Calculated properties

PtTe2 in P-3m1, -1% uniaxial strain along [11-20] | DFT (PBEsol) (remark: doubtful: it relaxed to a cell whose proportions differ from the given one's by over 8%) | lowest optical-branch frequency at the BZ center (negative for an imaginary mode) 104.2 cm-1
Sr$_{2}$AuAl$_{7}$ in P$\bar{4}$m2 | DFT (PBEsol) | lowest optical-branch frequency at the BZ center (negative for an imaginary mode) 41.54 cm-1 | phonon-limited in-plane resistivity ρ$_{ab}$ at room temperature 13.72 μΩ-cm | c-axis resistivity due to electron-phonon scattering at room temperature 91.03 μΩ-cm | electron-phonon coupling strength λ 0.241 | electronic MFP λ$_{e}$ (T = 300 K) 12.60 nm
NbVB$_{8}$ in C2/m | HSE06 hybrid DFT (remark: without LO-TO splitting) | maximum zone-center phonon frequency (no LO-TO splitting) 905 cm-1
La$_{3}$AsPSe in C2/c | HSE06 hybrid DFT | longitudinal sound velocity v$_{l}$ (polycrystalline) 4.805 km/s | transverse sound velocity v$_{t}$ of the polycrystalline aggregate 2.798 km/s | Debye characteristic temperature from elastic data 303.1 K
In$_{3}$Al$_{2}$P$_{3}$As$_{2}$ in Imm2 | DFT-LDA | calculated smallest direct gap 0.766 eV
Fe$_{3}$Ir in Pm$\bar{3}$n | r2SCAN+SOC | net magnetization 2.31 Bohr magnetons per atom
VGaCo$_{2}$ in P4/mmm | DFT (PBEsol) | longitudinal sound velocity v$_{l}$ (polycrystalline) 6.157 km/s | transverse sound velocity v$_{t}$ of the polycrystalline aggregate 3.078 km/s | Debye characteristic temperature from elastic data 455.2 K
Fr$_{2}$CuAgTiS$_{4}$ in C222, +1% uniaxial strain along [010] | DFT (PBEsol) | V/N 26.1 Å³/atom
Ag2CuZn in P4mm | DFT-LDA | V/N 13.9 Å³/atom
Ti$_{2}$Co in I4/mcm | EAM (force field) (remark: doubtful: it relaxed to a cell whose proportions differ from the given one's by over 8%) | V/N 15.6 Å³/atom; vs lab value: Ti2Co (Fd-3m): volume = 12.70 Å³/atom (diffraction)
Ba$_{3}$AlO$_{4}$F in I4/mcm | r2SCAN meta-GGA (remark: without LO-TO splitting) | maximum zone-center phonon frequency (no LO-TO splitting) 701 cm-1
ScGaAlN$_{3}$ in P3m1, +1.5% biaxial strain in the (0001) plane, other dimensions held | vdW-DF-C09 | strain-induced change in total energy 7.801 meV atom⁻¹ | average in-plane stress (tensile positive) 8.291 GPa
CoPdSi$_{4}$ in R$\bar{3}$m | PET-OMat-S (machine-learned potential) (remark: without LO-TO splitting) | maximum zone-center phonon frequency (no LO-TO splitting) 360 cm-1
Ga4GeSb2Se in I-42m | r2SCAN meta-GGA | hole eff. mass (directional harmonic avg.) 0.070 m₀
NiIn$_{2}$ in Fm$\bar{3}$m, +2% biaxial strain in the (001) plane, other dimensions held | r2SCAN meta-GGA | lowest optical-branch frequency at the BZ center (negative for an imaginary mode) 124.5 cm-1
AgIr$_{7}$ in P4/mmm, -1% biaxial strain in the (110) plane | DFT (PBEsol) | DOS near E$_{F}$ (about ±0.2 eV) 0.845 states/eV per atom | strain-induced change in total energy 4.978 meV atom⁻¹ | average in-plane stress (tensile positive) -5.707 GPa